In$_2$GaP$_3$ in I$\bar{4}$m2 by PET-OMat-S (machine-learned potential) → lowest optical phonon at the zone centre (negative if imaginary) 65.01 cm⁻¹
tin dioxide in P6$_2$22 by DFT (PBE) → volume 23.4 Å³ per atom [lab value: SnO2 (P42/mnm): volume = 11.92 Å³/atom (diffraction)]
GeZrO$_4$ in Cmmm by SevenNet-0 (machine-learned potential) → energy of formation -2.43 eV per atom
L12 Pt$_3$In in Pm$\bar{3}$m by DFT-LDA → lowest optical phonon at the zone centre (negative if imaginary) 104.5 cm⁻¹
GaNO$_4$ in I$\bar{4}$ by DFT-LDA → mean electron mass 0.56 electron masses
Hf$_3$ZrO$_8$ in I$\bar{4}$2m, +2% [001] uniaxial strain by DFT (PBEsol) → mean transverse strain -0.218 %
Sr$_2$ScReO$_6$ in Fm$\bar{3}$m by DFT (PBEsol) → density of states within about 0.2 eV of the Fermi level 0.421 states/eV per atom
CaF2-type nickel disilicide, under uniaxial strain of +2% in the [111] direction, other dimensions fixed by PET-OMAD-S (machine-learned potential) → energy relative to the unstrained cell 3.246 meV/atom, uniaxial stress, positive in tension 4.000 GPa
Lu$_3$ZrSe$_4$ in Pm$\bar{3}$m by DFT (PBEsol) → calculated band gap 0.00 eV
pyrochlore lutetium titanate, 8 GPa by vdW-DF2 → calculated smallest direct gap 2.705 eV
Hf$_7$CN$_6$ in R$\bar{3}$m by r2SCAN meta-GGA → volume 11.6 Å³ per atom
B2 TiRu in Pm$\bar{3}$m by PET-OMAD-S (machine-learned potential) (remark: without LO-TO splitting) → top optical phonon 215 cm⁻¹
TiSnS$_4$ in Imma, +0.5% [010] uniaxial strain by DFT-LDA → volume 20.4 Å³ per atom
delafossite copper aluminum oxide in R$\bar{3}$m, under biaxial strain of +0.8% in the (0001) plane by DFT (PBEsol) → lattice constant a 2.874 Å, lattice constant c 16.88 Å, density 5.056 g/cm³, mean distance to the nearest neighbour 1.870 Å, shortest distance from Al to its first shell of neighbours 1.916 Å, longest distance from Al to its first shell of neighbours 1.916 Å [lab value: unstrained CuAlO2 (delafossite, R-3m): a = 2.86, c = 16.95 Å; unstrained CuAlO2 (rhombohedral, R-3m): density = 5.104 g/cm³ (X-ray)]
AsB$_3$O$_6$ in C2, +1% [001] uniaxial strain by DFT (PBEsol) → mean electron mass 1.41 electron masses
CaMnSi in P4/nmm, -0.75% uniaxial strain along [001] by DFT (PBE) → density of states within about 0.2 eV of the Fermi level 0.741 states/eV per atom, spin polarisation near the Fermi level -14.95 %, largest spin moment on one atom 2.047 μB [lab value: unstrained CaMnSi (P4/nmm): ordered moment = 3.27 μB (powder, for Mn, neutron diffraction)]